Calculated properties

At the GGA-PBEsol level, InLiO<sub>2</sub> (R-3m, #166) shows a lowest optical phonon frequency at Γ (imaginary shown as negative) of -121.2 1/cm.

According to GGA-PBE, Na3PBr6 (Fm-3m) (at 1 GPa) has an average volume per atom of 30.2 Å³ per atom.

According to PET-MAD-S 1.6+D3(BJ) (machine-learned potential), ordered Hf<sub>0.5</sub>Zr<sub>0.5</sub>Cl<sub>4</sub> (P-1, #2) (-1.2% biaxial strain parallel to (100)) has an average volume per atom of 27.0 Å³ per atom.

At the PBE+D3(BJ) level, ordered Sn<sub>0.75</sub>Si<sub>0.25</sub>S<sub>2</sub> (P-3m1, #164) shows a m<sub>e</sub>* of 0.50 m0.

According to HSE06@PBE, RbBiZr2O6 (P4/mmm) has a calculated smallest direct gap of 4.046 eV.

At the PET-OMat-S (machine-learned potential) level, omega-phase Ti shows an average volume per atom of 17.1 Å³ per atom. When Ti (P63/mmc) is measured, the volume is 17.64 Å³/atom (diffraction).

According to PET-OMAD-S (machine-learned potential), hexagonal B<sub>2</sub>Hf (4 GPa) has an average volume per atom of 9.6 Å³ per atom. As measured, B2Hf (P6/mmm) at ambient pressure has a volume of 9.90 Å³/atom (diffraction).

According to GGA-PBEsol, AuCuPdSn (Pmm2, #25) (-3.6% biaxial strain parallel to (100)) has an average DOS within approximately ±0.2 eV of the Fermi level of 0.348 states/eV per atom, a total energy per atom referenced to zero strain of 23.78 meV/atom and an average in-plane stress (tensile positive) of -7.213 GPa.

At the SevenNet-l3i5 (machine-learned potential) level, O<sub>4</sub>RuV (Cmmm, #65) (remark: without LO-TO splitting) shows an ω<sub>max</sub>(Γ) of 558 1/cm.

According to vdW-DF2, Mg2SSe (P-4m2) has a lowest optical phonon frequency at Γ (imaginary shown as negative) of 125.3 1/cm.

According to DFT-LDA, InTe (R3m) has an average volume per atom of 34.2 Å³ per atom. When InTe (Fm-3m) is measured, the volume is 29.22 Å³/atom (diffraction).

According to SevenNet-0 (machine-learned potential), BiLiO<sub>3</sub> (R-3c, #167) has an average volume per atom of 12.7 Å³ per atom.

According to r2SCAN meta-GGA, a freestanding sheet of Bi<sub>2</sub>GeTe<sub>4</sub> has an IP of 5.37 eV.

According to HSE06 hybrid DFT, Li<sub>2</sub>NbS<sub>6</sub>Ta (Pmc2<sub>1</sub>, #26) has a calculated smallest direct gap of 1.438 eV.

At the PBEsol+U+D3 level, delafossite AlAuO<sub>2</sub> (R-3m, #166) shows a bulk modulus K of 196 GPa.

At the DFT-LDA level, CdMg<sub>2</sub>S<sub>3</sub>SeZn (Cm, #8) shows a harmonic mean of the directional hole effective masses of 0.432 m0.

According to GGA-PBE, MgSnO3 (Pm-3m) has a Poisson's ratio from the Hill-averaged bulk and shear moduli of 0.304, an isotropic aggregate V<sub>P</sub> of 7.153 km s⁻¹, a transverse wave speed c<sub>T</sub> in a polycrystalline solid of 3.798 km s⁻¹ and a θ<sub>D</sub>^el of 537.0 K.

According to PET-OMat-S (machine-learned potential), zinc blende BiGa (F-43m, #216) has an average volume per atom of 33.9 Å³ per atom.

At the GGA-PBEsol level, O<sub>3</sub>SrTi (Pm-3m, #221) (keeping the SrHfO<sub>3</sub> lattice) shows a calculated E<sub>gap</sub> of 1.54 eV. Experiment gives unstrained O3SrTi (Pm-3m) a band gap of 3.2 eV (bulk).

At the rigid-ion Morse (force field) level, GeMg<sub>2</sub>O<sub>6</sub>Sn (R3, #146) (remark: without LO-TO splitting) shows an ω<sub>max</sub>(Γ) of 805 1/cm.

At the rSCAN level, TaCu5 (P6322) (remark: doubtful: the average over energy may be far from the value at the Fermi level itself, and can even change the other way) shows an average DOS within approximately ±0.4 eV of the Fermi level of 0.522 states/eV per atom.

According to PBE0, alpha-Ge<sub>3</sub>N<sub>4</sub> (+3% biaxial strain parallel to (0001)) has a calculated smallest direct gap of 3.890 eV.

At the r2SCAN meta-GGA level, P<sub>4</sub>TlY<sub>3</sub>Zn (P-43m, #215) shows an ε(0) of 11.5.

According to GGA-PBEsol, Ba<sub>2</sub>O<sub>9</sub>SrTi<sub>3</sub> (Cmmm, #65) (20 GPa) has a length of lattice vector a of 5.427 Å, a unit cell dimension b of 16.26 Å, a unit cell dimension c of 3.833 Å, a crystal density of 6.384 g/cm3, a nearest-neighbor distance averaged over all atoms of 2.069 Å and a distance from titanium to the closest atom in its first coordination shell of 1.905 Å.

At the MS2 level, AgHf<sub>2</sub> (Fmmm, #69) shows an average DOS within approximately ±0.4 eV of the Fermi level of 0.482 states/eV per atom.

At the GGA-PBEsol level, KLaO<sub>6</sub>Ti<sub>2</sub> (P4/mmm, #123) shows a mean electronic dielectric constant ε<sub>∞</sub> of 6.468, a zero-frequency electronic refractive index (directional average) of 2.543 and a signed birefringence (n<sub>ε</sub> − n<sub>ω</sub>) of 0.006.

According to GGA-PBE, O<sub>5</sub>TiW (Amm2, #38) (under uniaxial strain of +3% in the [001] direction) has an average volume per atom of 13.4 Å³ per atom.

According to MACE-MPA-0+D3(BJ) (machine-learned potential), KAuS5 (Ibam) (remark: doubtful: it relaxed to a cell whose proportions differ from the given one's by over 8%) has an E<sub>f</sub> of -0.44 eV atom⁻¹.

At the GGA-PBE level, tetragonal HfO<sub>2</sub> (-3.6% biaxial strain parallel to (100)) shows a calculated E<sub>gap</sub> of 4.37 eV. Measurements on unstrained HfO2 (phase not stated) find a band gap of 6.0 eV.

According to GW (G₀W₀@PBE), wurtzite AlSb (P63mc) has a calculated E<sub>gap</sub> of 1.66 eV. Experimentally, AlSb (zincblende, F-43m) has a band gap of 1.65 eV.

According to PBE0@PBE, a freestanding sheet of MoSSe has a calculated smallest direct gap of 2.941 eV.

At the SevenNet-l3i5 (machine-learned potential) level, Al<sub>2</sub>GaN<sub>4</sub>Y (P2/m, #10) shows a Voigt–Reuss–Hill shear modulus of 100.6 GPa, a VRH-averaged elastic modulus E of 260.8 GPa, a Poisson's ratio from the Hill-averaged bulk and shear moduli of 0.296, an isotropic aggregate V<sub>P</sub> of 8.019 km s⁻¹, a transverse wave speed c<sub>T</sub> in a polycrystalline solid of 4.313 km s⁻¹ and a θ<sub>D</sub>^el of 658.7 K.